Simulation summary

## SnNbBa2O6 (P4/mmm), -2.25% biaxial strain in the (001) plane
DFT (PBEsol) results
density of states within about 0.2 eV of the Fermi energy: 0.304 states/eV per atom
strain energy per atom: 11.22 meV atom⁻¹
mean in-plane stress σ∥ (positive = tensile): -5.511 GPa

## Hg3Cd2ZnS3Te3 (Cm), -1% biaxial strain in the (001) plane
DFT-LDA results
atomic volume: 28 A^3/atom

## Cr3GeO8 (Pmmm), on the lattice of Cr3SiO8
DFT-LDA results
calculated band-gap energy: 0.0 eV

## layered perovskite TiSr2O4, +2% biaxial strain in the (110) plane
DFT (PBE) results
strain energy per atom: 7.961 meV atom⁻¹
mean in-plane stress σ∥ (positive = tensile): 4.610 GPa

## Sr2NbTiO6 (P4/mmm)
DFT (PBE) results
density of states within about 0.2 eV of the Fermi energy: 0.203 states/eV per atom

## TaWGe2Si2 (Amm2)
DFT (PBE) results
density of states within about 0.2 eV of the Fermi energy: 0.257 states/eV per atom

## Mo2WN3 (Cmc21)
PET-OMAD-S (machine-learned potential) results
remark: without LO-TO splitting
maximum zone-center phonon frequency (no LO-TO splitting): 629 cm^-1

## body-centered cubic Ag
AM05 results
atomic volume: 17 A^3/atom
experimental value: Ag (Fm-3m): volume 17.06 Å³/atom (diffraction)

## Zr2Hf3O10 (I4/mmm)
DFT-LDA results
remark: doubtful: it includes the strain energy of another functional's geometry
E_form: -3.9 eV atom⁻¹

## SnZrCaPbO6 (F-43m)
SevenNet-0 (machine-learned potential) results
remark: without LO-TO splitting
maximum zone-center phonon frequency (no LO-TO splitting): 805 cm^-1

## CoIrSi2 (P21), +1% uniaxial strain along [100]
PET-OMat-S (machine-learned potential) results
atomic volume: 12 A^3/atom

## wurtzite SiGe
Tersoff (force field) results
min. optical phonon freq. at Γ (imag. as negative): 126.1 cm^-1

## Pb2ZrTiO6 (Pmm2), +2.4% biaxial strain in the (010) plane
DFT (PBE) results
remark: doubtful
harmonic average of the effective mass of holes over crystal directions: 0.600 m₀

## NiPt2Co (Cmmm), +1.5% biaxial strain in the (100) plane, other dimensions held
DFT (PBE) results
remark: not the ground state
density of states within about 0.4 eV of the Fermi energy: 1.536 states/eV per atom
maximum site-projected spin moment: 1.927 μB

## NbTaHf2C4 (P4mm)
DFT (PBE) results
atomic volume: 12 A^3/atom

## cubic perovskite ZrPbO3
DFT-LDA results
Voigt-Reuss-Hill Poisson ratio ν_VRH: 0.295
vL (polycrystal): 5.978 km s⁻¹
polycrystalline shear wave velocity: 3.222 km s⁻¹
Debye temperature derived from elastic moduli: 445.6 K

## luzonite-type InGa3As4
PET-OMAD-S (machine-learned potential) results
G_VRH: 32.52 GPa
Hill-averaged Young's modulus: 82.47 GPa
elastic stiffness constant C11: 87.73 GPa
elastic stiffness constant C12: 45.06 GPa
elastic stiffness constant C44: 43.13 GPa
Voigt-Reuss-Hill Poisson ratio ν_VRH: 0.268

## rock-salt LaN (Fm-3m)
PET-OMat-S (machine-learned potential) results
G_VRH: 65.03 GPa
Hill-averaged Young's modulus: 164.8 GPa
elastic stiffness constant C11: 201.1 GPa
elastic stiffness constant C12: 76.67 GPa
elastic stiffness constant C44: 66.98 GPa
Voigt-Reuss-Hill Poisson ratio ν_VRH: 0.267

## In3Co (P42/mnm)
DFT (PBEsol) results
E_form: 0.0 eV atom⁻¹

## SnGeP2 (R3m)
PBE+D3(BJ) results
remark: doubtful
harmonic average of the effective mass of holes over crystal directions: 0.314 m₀

## ZrNbCN (P4/mmm), -1% uniaxial strain along [100]
MACE-MPA-0 (machine-learned potential) results
strain energy per atom: 1.353 meV atom⁻¹
axial stress under uniaxial loading (tensile positive): -3.692 GPa

## CuSbTe2O8 (Pm), on the lattice of CuSbSe2O8
HSE06 hybrid DFT results
remark: doubtful: the step to a band edge, which was taken from another method's bands, may not hold here
calculated minimum vertical band gap: 1.001 eV

## Ag3Ni (P4/mmm)
DFT (PBEsol) results
mass per unit volume: 10.58 g/cm^3
average nearest-neighbor distance ⟨dNN⟩: 2.677 angstrom
a-axis lattice constant: 2.818 angstrom
length of lattice vector c: 7.554 angstrom
average distance from the Ni site to its 14 nearest neighbors: 2.847 angstrom

## Al5P3As2 (R3m), on the lattice of Ga5P3As2
DFT (PBE) results
average nearest-neighbor distance ⟨dNN⟩: 2.405 angstrom
average distance from the Al site to its 4 nearest neighbors: 2.426 angstrom